Within HSE, ScBi2SbS6 (P1) is found to have a calculated band gap of 2.40 eV.
Within PBEsol+SOC, Hf2MnFeRu4 (I4/mmm) is found to have a calculated band gap of 0.00 eV.
BeZn3Se4 (Pm) ((010) biaxial strain, ε = +1.6%) was studied in HSE, where its calculated band gap equals 2.70 eV.
Within HSE, Sc6CoPtCu4 (C2/m) is found to have a calculated band gap of 0.00 eV.
Nb3Cu2Al (P4/mmm) was studied in r2SCAN-L, where its calculated band gap equals 0.00 eV.
Within r²SCAN, AlNbO4 (aluminum orthoniobate) (Pnc2) is found to have a calculated band gap of 3.55 eV.
Within PBEsol+DMFT, Zr3Ti3MgSe2 (P-62m) is found to have a calculated band gap of 0.00 eV.
Experiment gives unstrained ZrS2 (phase not stated) a band gap of 1.68 eV (indirect). ZrS2 (R-3m) (-0.5% biaxial strain in the (0001) plane) was studied in HSE06+D3(BJ), where its calculated band gap equals 1.42 eV.
AgAsCO (P21/m) was studied in HSEsol, where its calculated band gap equals 1.95 eV.
ZrPdSn (F-43m) ((111)-plane biaxial strain: +2%, cell clamped out of plane) was studied in SCAN0, where its calculated band gap equals 1.32 eV.
Within HSE, ScInAl2N4 (R-3m) is found to have a calculated band gap of 2.69 eV.
Y4Au3Li (P4/mmm) was studied in HSE, where its calculated band gap equals 0.00 eV.
Within HSE, Pb6S5Se (C2/m) is found to have a calculated band gap of 0.88 eV.
Ag2AuCoO4 (Pm) was studied in HSE, where its calculated band gap equals 1.91 eV.
Ca4Au (Pm-3m) was studied in MS2, where its calculated band gap equals 0.00 eV.
Within r²SCAN, Zn3AsCl2I (Pm) is found to have a calculated band gap of 1.73 eV.
In experiments on unstrained HfGe2 (Cmcm), the band gap is 0 eV (a metal, no gap). Within HSE, ZrSi2-type hafnium digermanide (under uniaxial strain of +1% in the [001] direction) is found to have a calculated band gap of 0.00 eV.
In the lab, As2S3 (monoclinic, P21/c) shows a band gap of 2.5 eV. Within DSH, As2S3 (arsenious sulfide) (Pnma) is found to have a calculated band gap of 1.76 eV.
BaPb2 (P-3m1) was studied in GGA-PBEsol, where its calculated band gap equals 0.00 eV.
Within r²SCAN, Hf2RuZn (P4/mmm) is found to have a calculated band gap of 0.00 eV.
NbFe4 (I4/mmm) was studied in HISS (remark: doubtful: it relaxed to a cell whose proportions differ from the given one's by over 8%), where its calculated band gap equals 0.00 eV.
Sc3Sb2S (P-3m1) was studied in GGA-PBEsol, where its calculated band gap equals 0.00 eV.
Experimentally, NbNO (P21/c) has a band gap of 2.1 eV (film). Within B3PW91, baddeleyite-type NbNO is found to have a calculated band gap of 3.11 eV.
W3Se4Te2 (P-3m1) was studied in PBEsol+SOC, where its calculated band gap equals 0.00 eV.
Al5N4Sb (R3m) was studied in HSE, where its calculated band gap equals 0.00 eV.
Sc2AlN3 (Immm) (under uniaxial strain of +3.6% in the [010] direction) was studied in DD-RSH-CAM, where its calculated band gap equals 1.83 eV.
When unstrained CaCuO2 (P4/mmm) is measured, the band gap is 1.5 eV. infinite-layer CaCuO2 ((100) biaxial strain, ε = +1%) was studied in HSE, where its calculated band gap equals 0.00 eV.
Nb3Al3Si2C4 (P-3m1) was studied in r²SCAN, where its calculated band gap equals 0.00 eV.
ZrAs2O6F2 (P-3m1) was studied in HSE06+D3, where its calculated band gap equals 5.87 eV.
Within optB88-vdW, CaZnF5 (C2/c) (lattice parameters set to SrZnF5 values) is found to have a calculated band gap of 0.00 eV.
ScZrGa4 (F-43m) was studied in r2SCAN-L, where its calculated band gap equals 0.00 eV.
Within r2SCAN+D3(BJ)+SOC, Mg3PdZn2 (P4/mmm) is found to have a calculated band gap of 0.00 eV.